DFT results

Q: What does evGW0@r²SCAN give for InAlAs2 (P3m1) (-2% biaxial strain in the (11-20) plane)?
A: The calculated direct band gap is 1.710 eV.

Task: estimate the RPA@r²SCAN result for monoclinic sodium scandium chromium oxide Na2ScCrO4 (P2/m).
Answer: formation energy -2.7 eV/atom

Task: estimate the HSE06 result for rhombohedral intermetallic W2Ru5 (R-3m).
Answer: formation energy 0.2 eV/atom

Q: What does r²SCAN give for Zr3Ta3In2 (I4mm)?
A: The elastic modulus C33 is 147.4 GPa, the elastic modulus C44 is 76.63 GPa, the polycrystalline Poisson's ratio ν (Hill average) is 0.309, the longitudinal acoustic velocity (polycrystalline average) is 4.333 km s⁻¹, the vt (polycrystal) is 2.280 km s⁻¹ and the elastic Debye temperature θD is 276.9 K.

Task: estimate the DD-RSH-CAM result for triclinic ordered AlP0.5As0.5 (P1).
Answer: calculated bandgap energy 2.1 eV

Q: What does r²SCAN give for trigonal intermetallic Nb2Ta4Mo3 (P-3m1)?
A: The formation energy is -0.1 eV/atom.

Task: estimate the r²SCAN result for orthorhombic hafnium niobium molybdenum nitride Hf2Nb3MoN6 (Amm2).
Answer: maximum first-shell bond length around hafnium 2.310 Å

Task: estimate the LDA result for monoclinic ZnBH5 (C2/c) (remark: doubtful: it includes the strain energy of another functional's geometry).
Answer: formation energy 0.0 eV/atom

Task: estimate the PBEsol+DMFT result for Rb2CuAuCl2Br4 (I4/mmm).
Answer: maximum dynamically screened moment of a d shell in the paramagnetic state 0.002 μ_B and maximum equal-time d-shell moment 0.258 μ_B

Q: What does r²SCAN+D3(BJ) give for SbNO2Cl6 (Cmmm)?
A: The formation energy is -0.5 eV/atom.

Q: What does r²SCAN give for HfTiAsSb (P63mc)?
A: The elastic modulus C33 is 171.9 GPa, the elastic modulus C44 is 96.04 GPa, the polycrystalline Poisson's ratio ν (Hill average) is 0.266, the longitudinal acoustic velocity (polycrystalline average) is 4.639 km s⁻¹, the vt (polycrystal) is 2.621 km s⁻¹ and the elastic Debye temperature θD is 314.3 K.

Q: What does SOGGA11 give for Nb5MoSn2 (P-4m2) (-2% biaxial strain in the (001) plane)?
A: The volume per atom is 18 Å^3/atom.

Task: estimate the PBEsol result for orthorhombic tantalum titanium gallium carbide Ta5TiGa2C2 (Amm2).
Answer: elastic Debye temperature θD 391.6 K

Q: What does PBEsol give for orthorhombic intermetallic CrPd2 (Fmmm)?
A: The a-axis length is 3.818 Å, the lattice constant b is 3.822 Å, the cell parameter along the c axis is 11.35 Å, the D_calc is 10.62 g cm⁻³ and the mean NN distance is 2.630 Å.

Task: estimate the LDA result for W2ReS4Te2 (P3m1) (remark: doubtful: it includes the strain energy of another functional's geometry).
Answer: formation energy -0.6 eV/atom

Task: estimate the r²SCAN-L result for cubic intermetallic InFeIr2 (Fm-3m).
Answer: DOS near EF (about ±0.4 eV) 0.774 states/eV per atom, spin polarization near EF -61.17 % and maximum spin magnetic moment on a single atom 3.245 μ_B

Task: estimate the PBEsol result for cubic intermetallic TiMn4Al (F-43m) (under biaxial strain of -4.5% in the (111) plane) (remark: doubtful: two programs disagree under PBEsol).
Answer: n(589 nm) 3.312, extinction coefficient at 589 nm 4.270 and extinction coefficient at 193 nm 2.335

Q: What does r²SCAN give for trigonal Na3Li3Zn2NiO6 (P31m)?
A: The volume per atom is 11 Å^3/atom.

Q: What does PBEsol give for hcp elemental tin?
A: The volume per atom is 26 Å^3/atom.
As measured, Sn (I41/amd) has a volume of 27.06 Å³/atom (298 K, diffraction).

Q: What does LDA give for tetragonal hafnium zirconium molybdenum oxide Hf2ZrMoO8 (P-42m) (remark: doubtful)?
A: The hole effective mass (harmonic mean over directions) is 1.308 m₀.

Task: estimate the r²SCAN+D3(BJ) result for orthorhombic copper gallium antimonide Cu6GaSb (Pmm2) (at 5 GPa).
Answer: DOS near EF (about ±0.2 eV) 0.252 states/eV per atom

Q: What does PBEsol+SOC give for trigonal KPdAu3C6N6 (P312) (remark: doubtful: a missing or small moment may come from starting with too little spin, or none)?
A: The DOS near EF (about ±0.4 eV) is 0.329 states/eV per atom.

Task: estimate the r²SCAN+D3(BJ) result for cubic NbSe2 (niobium(IV) selenide) (Pa-3).
Answer: D_calc 6.481 g cm⁻³, mean NN distance 2.609 Å, a-axis length 6.359 Å and minimum distance from Nb to any other atom 2.609 Å
When NbSe2 (P63/mmc) is measured, the density is 6.3 g/cm³.

Q: What does PBEsol give for monoclinic tin chromium selenide Sn2Cr3Se8 (C2/m)?
A: The volume per atom is 23 Å^3/atom.

Task: estimate the r²SCAN result for rhombohedral Ga5N3P2 (R3m) (under biaxial strain of +3% in the (0001) plane).
Answer: out-of-plane strain ε⊥ for the (0001) orientation -1.324 %

Q: What does PBEsol give for UIr3B2 (P6/mmm) (+0.5% uniaxial strain along [0001])?
A: The a-axis length is 5.380 Å, the cell parameter along the c axis is 3.158 Å, the D_calc is 17.54 g cm⁻³, the mean NN distance is 2.364 Å, the minimum first-shell coordination distance d_min of U is 3.106 Å and the maximum first-shell bond length around uranium is 3.158 Å.
Experimentally, unstrained UIr3B2 (CeCo3B2 type, P6/mmm) has a = 5.369, c = 3.181 Å.

Q: What does MACE-MPA-0 (machine-learned potential) give for trigonal Zn3Al3Si2TaO14 (P321)?
A: The lowest zone-centre optic mode frequency (negative when imaginary) is -106.2 cm-1.

Task: estimate the PBEsol result for rhombohedral strontium nickel chloride SrNiCl6 (R-3) (remark: without LO-TO splitting).
Answer: highest optical phonon frequency at Γ 352 cm-1

Q: What does LAK give for tetragonal intermetallic ScIrCo2 (P4/mmm) (remark: doubtful: a missing or small moment may come from starting with too little spin, or none)?
A: The DOS near EF (about ±0.2 eV) is 1.235 states/eV per atom and the average vF is 2.930 10⁵ m/s.

Task: estimate the r²SCAN result for tetragonal intermetallic TaRhPdZn (I-4m2).
Answer: DOS near EF (about ±0.2 eV) 0.363 states/eV per atom and average vF 2.451 10⁵ m/s

Q: What does r²SCAN give for Ba2GeSe2S2 (P21/m) (on the lattice of Ba2SiSe2S2)?
A: The electron effective mass m* is 0.59 m₀.

Q: What does PBEsol give for trigonal ordered LuIn0.5Ga0.5CO (P3m1)?
A: The elastic modulus C13 is 91.43 GPa, the elastic modulus C33 is 268.8 GPa, the elastic modulus C44 is 63.42 GPa, the polycrystalline Poisson's ratio ν (Hill average) is 0.268, the longitudinal acoustic velocity (polycrystalline average) is 5.451 km s⁻¹ and the vt (polycrystal) is 3.071 km s⁻¹.